Computed values

LiTi2V2O6 (C2), element: Li | DFT (r2SCAN) | calculated band gap after filling with lithium 0.32 eV
cubic NaGdIrH₆ (F4̄3m, #216) | DFT (r2SCAN) (remark: the magnetic order is undecided) | magnetic moment 0.00 Bohr magnetons per atom
CoO2H (R-3m), no spin | DFT (r2SCAN) | shear modulus μ 78 GPa | Young's modulus (Y) 211 GPa
tetragonal Au₂MnGa (I4/mmm, #139) | DFT (r2SCAN) | bulk modulus K 117 GPa
tetragonal rubidium calcium chloride (RbCaCl₃) (P4/mmm, #123) | r²SCAN+rVV10 | atomic volume 28.2 Å³/atom
triclinic PbTa(BF₄)F₆ (P1, #1) | r²SCAN+rVV10 | atomic volume 13.8 Å³/atom
trigonal MnTi₂Cl₆ (P3̄m1, #164) | r²SCAN+U+rVV10 | heat of formation -1.80 eV/atom
rhombohedral thallium niobate (TlNbO₃) (R3̄, #148) | DFT (r2SCAN) | atomic volume 17.6 Å³/atom
tetragonal BaAg₄TeSe₂ (P4/mmm, #123) | r²SCAN+rVV10 | mass density 7.27 g/cc | decomposition energy ΔEd (compound minus competing phases) 44 meV/atom | E_coh 3.49 eV/atom
trigonal cesium antimony bromide (Cs₃Sb₂Br₉) (P3̄m1, #164) | r²SCAN+rVV10 | bulk modulus K 16 GPa; vs experimental value: bulk modulus 13.1 GPa (trigonal layered halide perovskite, powder, high-pressure synchrotron XRD)
monoclinic Lu₂Hf₄O₁₁ (Cm, #8) | hybrid DFT (HSE06) | magnetic moment 0.00 Bohr magnetons per atom
tetragonal EuBi₂O₄Cl (P4/mmm, #123) | r²SCAN+rVV10 | calculated Eg 0.78 eV
YMn2O4 (P2/m) | r²SCAN+U | mass density 4.87 g/cc | decomposition energy ΔEd (compound minus competing phases) 24 meV/atom
rhombohedral manganese hexafluorosilicate (MnSiF₆) (R3̄, #148), transition: Néel | r²SCAN+U fit to orders | mean-field Néel temperature T_N from energy mapping 2 K | Weiss constant from a fit to ordered spin states -2 K | magnon bandwidth from energy mapping 0.000 meV | spin-wave velocity (total-energy mapping) 0.1 km s⁻¹
trigonal La₂PI₂ (P3̄m1, #164) | r²SCAN+rVV10 | shear modulus μ 15 GPa | Young's modulus (Y) 38 GPa
orthorhombic Rb₂PdTe₂ (Immm, #71) | DFT (PBE) | mass density 4.84 g/cc | decomposition energy ΔEd (compound minus competing phases) -14 meV/atom | E_coh 2.82 eV/atom
orthorhombic V₄IrPtB₄ (Immm, #71) | DFT (r2SCAN) | mass density 10.28 g/cc | decomposition energy ΔEd (compound minus competing phases) 70 meV/atom | E_coh 6.35 eV/atom | density of states at the Fermi level 0.71 per eV per atom
tetragonal silver mercury iodide | G0W0 with the Wannier-Mott model (from r²SCAN) (remark: with the binding by the Wannier-Mott model) | calculated optical bandgap at the G0W0/BSE level 2.49 eV; vs experimental value: Ag2HgI4 (I-4): band gap 2.45 eV (nanostructure, diffuse reflectance)
hexagonal Ba₃OsN₃ (P6₃/m, #176) | DFT (r2SCAN) | mass density 6.58 g/cc | E_coh 4.79 eV/atom
tetragonal MoCr₃Si₈ (P4/mmm, #123) | DFT (r2SCAN) | bulk modulus K 213 GPa
hexagonal CuTaS₂ (P6₃/mmc, #194) | hybrid DFT (HSE06) | calculated Eg 1.15 eV
GdLuFe4 (R-3m) | DFT (r2SCAN) | atomic volume 16.2 Å³/atom
trigonal La₂Cd₃O₂Br₈ (P3̄m1, #164) | hybrid DFT (HSE06) | calculated Eg 4.19 eV
orthorhombic LaSnGe (Cmcm, #63) | DFT (r2SCAN) | mass density 6.64 g/cc | decomposition energy ΔEd (compound minus competing phases) 20 meV/atom | E_coh 4.43 eV/atom | density of states at the Fermi level 0.46 per eV per atom